DFT results

## BaPbHf2O6 (Cm)
r²SCAN results
mass density: 9.159 g/cm3
mean nearest-neighbour distance: 2.167 Å
a-axis lattice constant: 5.927 Å
lattice parameter b: 5.872 Å
lattice constant c: 8.310 Å
lattice angle β of the conventional cell: 90.00 °

## CuO (P4_2/mmc), +2.4% uniaxial strain along [001]
GGA-PBE results
volume per atom: 11 Å³ per atom
measured: unstrained CuO (C2/c): volume 10.13 Å³/atom (diffraction)

## Ta2F (Fmmm)
GGA-PBEsol results
remark: without LO-TO splitting
highest phonon wavenumber at q = 0 (without LO–TO splitting): 445 cm-1

## Co3GeNiSi3 (R3)
MACE-MPA-0 (machine-learned potential) results
c44: 90.44 GPa

## MoS4V (P-3m1)
PBE+D3(BJ) results
DOS within ~0.4 eV of EF: 0.267 states/eV per atom
spin polarisation of the electronic states near the Fermi level: -19.07 %
largest local magnetic moment (spin contribution): 0.712 μB

## AsGaInSb (Pmm2), at 1.5 GPa
GGA-PBE results
a-axis lattice constant: 4.313 Å
lattice parameter b: 4.346 Å
lattice constant c: 6.155 Å
mass density: 5.487 g/cm3
mean nearest-neighbour distance: 2.598 Å
minimum first-shell coordination distance d_min of Ga: 2.543 Å

## AuCu3Sn4 (C2), -0.5% biaxial strain in the (001) plane
PBE+D3(BJ) results
DOS within ~0.4 eV of EF: 0.333 states/eV per atom

## GeSi5 (P3m1)
r²SCAN results
volume per atom: 20 Å³ per atom

## CdPbTe2 (R3m)
LAK results
computed VBM–CBM gap: 1.3 eV

## BaGd (Pm-3m), +2% biaxial strain in the (001) plane
r²SCAN results
remark: doubtful
DOS within ~0.2 eV of EF: 1.091 states/eV per atom
spin polarisation of the electronic states near the Fermi level: 9.46 %

## CoMo2 (Fm-3m), at 16 GPa
GGA-PBE results
computed VBM–CBM gap: 0.0 eV

## Ag3Al5Cu4 (Cmm2)
GGA-PBEsol results
remark: doubtful
DOS within ~0.4 eV of EF: 0.283 states/eV per atom